First-principles data

formula	space group	case	functional	remark	vacuum work function [eV]	measured
cubic Cu (copper)	Fm-3m	(211) slab, slab thickness 15.3 Å, relaxed 1×1 surface cell, interlayer spacing at the cut 0.73 Å	DFT-r2SCAN	-	4.51	Cu (Fm-3m): work function 4.46 eV (mean of literature values, contact potential)
Ru(0001) with Pt on 1/4 of the lattice sites of the first layer	-	-	RPBE	the added element's arrangement is assumed	4.94	-
cubic Mo3Si (trimolybdenum silicide)	Pm-3n	(100) slab, outer planes as cut: Mo/Mo2Si/Mo/Mo2Si at depths of 0.0/1.2/2.4/3.7 Å	RPBE//rev-vdW-DF2	not checked against measurements	3.83	-
Co(0001) with W on 1/4 of the lattice sites of the first layer	-	-	r²SCAN+rVV10	the added element's arrangement is assumed	5.23	-
HfSi	Pnma	(111) surface, outer planes as cut: Hf/Si/Hf/Hf at depths of 0.0/0.1/0.4/0.7 Å, axes: 6.9 × 3.8 × 5.2 Å	optB88-vdW//rev-vdW-DF2	not checked against measurements	4.17	-
Ni(100) single-crystal surface	-	-	RPBE	-	4.72	-
Rh(111) with Co on 1/4 of the lattice sites of the first layer	-	-	r²SCAN+rVV10	the added element's arrangement is assumed	5.08	-
orthorhombic RhSi (rhodium monosilicide)	Pnma	(001) slab, outer planes as cut: Rh/Si/Si/Rh at depths of 0.0/0.9/1.7/2.6 Å, axes: 5.6 × 3.1 × 6.4 Å	optB88-vdW//rev-vdW-DF2	not checked against measurements	4.84	-
NiSi2 (nickel disilicide)	-	(021) slab, fluorite structure, unreconstructed, vicinal to (111), terraces terminated by a complete Si-Ni-Si trilayer, most stable edge termination in PBEsol at mid-range chemical potentials, lowest-coordinated atom 6-fold Si, Si excess of 1 per period relative to bulk plus terraces	DFT-PBEsol	not checked against measurements	4.85	-
tetragonal Mo5Si3 (pentamolybdenum trisilicide)	I4/mcm	(100) slab, outer planes as cut: Mo2/Si2/Mo2/Mo2Si2 at depths of 0.0/0.6/1.4/2.2 Å, axes: 9.7 × 9.7 × 4.9 Å	optB88-vdW//rev-vdW-DF2	not checked against measurements	4.77	-
orthorhombic IrSi (iridium monosilicide)	Pnma	(100) slab, outer planes as cut: Si/Si/Ir2/Si at depths of 0.0/0.7/1.8/2.8 Å, axes: 5.6 × 3.3 × 6.3 Å	optB88-vdW//rev-vdW-DF2	not checked against measurements	5.01	IrSi (Pnma): work function 5.08 eV (photoemission in UHV)
tetragonal CuAl2 (copper dialuminide)	I4/mcm	(112) slab, outer planes as cut: Al2Cu2/Al/Al/Al2Cu2 at depths of 0.0/0.7/1.4/2.1 Å, axes: 6.0 × 6.0 × 4.9 Å	optB88-vdW//rev-vdW-DF2	not checked against measurements	4.70	-
cubic NiAl (nickel monoaluminide)	Pm-3m	(2 2 -1)-oriented surface, unreconstructed, vicinal to (110), most stable step-edge termination (PBEsol, mid-range chemical potentials), lowest-coordinated atom 7-fold Al, excess of 0.5 Al atoms per period relative to bulk plus terraces	r²SCAN+rVV10 on rescaled PBEsol geometries	not checked against measurements	4.52	-
orthorhombic ZrSi2 (zirconium disilicide)	Cmcm	(110) slab, outer planes as cut: Zr/Si/Si/Si at depths of 0.0/0.5/1.2/1.6 Å, axes: 3.7 × 14.8 × 3.7 Å	rev-vdW-DF2	not checked against measurements	3.47	ZrSi2 (Cmcm): work function 3.95 eV
Ta(100) single-crystal surface	-	-	r²SCAN+rVV10	-	3.90	-
tetragonal Al3Ti (titanium trialuminide)	I4/mmm	(110) slab, outer planes as cut: AlTi/Al2/AlTi/Al2 at depths of 0.0/1.4/2.7/4.1 Å, axes: 3.8 × 3.8 × 8.6 Å	RPBE//rev-vdW-DF2	not checked against measurements	4.00	-
tetragonal MoSi2 (moly disilicide)	I4/mmm	(100) slab, C11b structure, 16.0 Å slab, with a stepped cut in a cell of 3.20 × 15.63 Å	DFT-r2SCAN	-	4.73	MoSi2 (I4/mmm): work function 4.73 eV
cubic Mo (molybdenum)	Im-3m	(311) slab, stepped surface with (211) terraces, unreconstructed	LDA on rescaled PBEsol geometries	not checked against measurements	4.21	Mo (Im-3m): work function 4.3 eV (clean surface)
CoSi2 (cobalt disilicide)	-	(132) slab, fluorite structure, unreconstructed, vicinal to (111), terraces terminated by a complete Si-Co-Si trilayer, most stable edge termination in PBEsol at mid-range chemical potentials, lowest-coordinated atom 5-fold Si, Si excess of 1 per period relative to bulk plus terraces	RPBE on rescaled PBEsol geometries	not checked against measurements	4.80	-
orthorhombic TiSi (titanium monosilicide)	Pnma	(201) slab, outer planes as cut: Si/Si/TiSi/Ti at depths of 0.0/0.3/0.9/1.5 Å, axes: 6.5 × 3.6 × 5.0 Å	rev-vdW-DF2	not checked against measurements	4.69	-
cubic PtAl2 (platinum dialuminide)	Fm-3m	(111) slab, outer planes as cut: Al/Al/Pt/Al at depths of 0.0/1.7/2.6/3.4 Å	r²SCAN+rVV10//rev-vdW-DF2	not checked against measurements	4.47	-
NbSi2	P6422	(10-10) surface, outer planes as cut: Si2/Nb/Si2/Si at depths of 0.0/0.7/1.3/2.0 Å	rev-vdW-DF2	not checked against measurements	4.80	NbSi2 (P6222): work function 4.34 eV
orthorhombic TiSi2 (titanium disilicide)	Fddd	(111) slab, outer planes as cut: Si/Ti/Ti/Si at depths of 0.0/0.3/1.3/1.6 Å, axes: 4.8 × 8.3 × 8.5 Å	r²SCAN+rVV10//rev-vdW-DF2	not checked against measurements	4.18	TiSi2 (Fddd): work function 3.95 eV
orthorhombic NiSi (nickel monosilicide)	Pnma	(110) slab, outer planes as cut: Si/Ni2/Si/Si at depths of 0.0/0.5/1.0/1.4 Å, axes: 5.2 × 3.4 × 5.6 Å	rev-vdW-DF2	not checked against measurements	4.88	NiSi (Pnma): work function 4.82 eV
tetragonal VAl3 (vanadium trialuminide)	I4/mmm	(110) slab, outer planes as cut: Al2/AlV/Al2/AlV at depths of 0.0/1.3/2.7/4.0 Å, axes: 3.8 × 3.8 × 8.3 Å	RPBE//rev-vdW-DF2	not checked against measurements	3.84	-
orthorhombic Rh2Si	Pnma	(111) slab, outer planes as cut: Si/Rh/Rh/Rh at depths of 0.0/0.6/0.8/1.0 Å, axes: 5.5 × 3.9 × 7.4 Å	optB88-vdW//rev-vdW-DF2	not checked against measurements	5.03	-
cubic Al (aluminium)	Fm-3m	(354) slab, stepped surface with (111) terraces, unreconstructed	r²SCAN+rVV10 on rescaled PBEsol geometries	not checked against measurements	4.23	Al (Fm-3m): work function 4.2 eV (approximate)
hexagonal VSi2 (vanadium disilicide)	P6_222	(10-11) slab, outer planes as cut: Si/Si2/Si/VSi at depths of 0.0/0.6/1.2/1.7 Å	optB88-vdW//rev-vdW-DF2	not checked against measurements	5.16	VSi2 (P6222): work function 3.2 eV (298 K)
tetragonal ZrAl3 (zirconium trialuminide)	I4/mmm	(110) slab, outer planes as cut: Al4/Al2Zr2/Al4/Al2Zr2 at depths of 0.0/1.4/2.8/4.3 Å, axes: 4.0 × 4.0 × 17.3 Å	rev-vdW-DF2	not checked against measurements	4.23	ZrAl3 (phase not stated): work function 3.31 eV (1400 K, approximate)
hexagonal WAl5	P6_322	(10-12) slab, outer planes as cut: Al2/Al2/AlW/Al2 at depths of 0.0/0.5/1.0/1.5 Å	r²SCAN+rVV10//rev-vdW-DF2	not checked against measurements	4.36	-
cubic Ir (iridium)	Fm-3m	(223) slab, stepped surface with (111) terraces, unreconstructed	LDA on rescaled PBEsol geometries	not checked against measurements	5.70	Ir (phase not stated): work function 5.4 eV (value at 0 K, vacuum thermionic emission)
ScSi	Cmcm	(130) surface, outer planes as cut: Sc/Si/Si/Sc at depths of 0.0/0.4/1.7/2.1 Å, axes: 4.0 × 9.9 × 3.7 Å	r²SCAN+rVV10//rev-vdW-DF2	not checked against measurements	3.24	-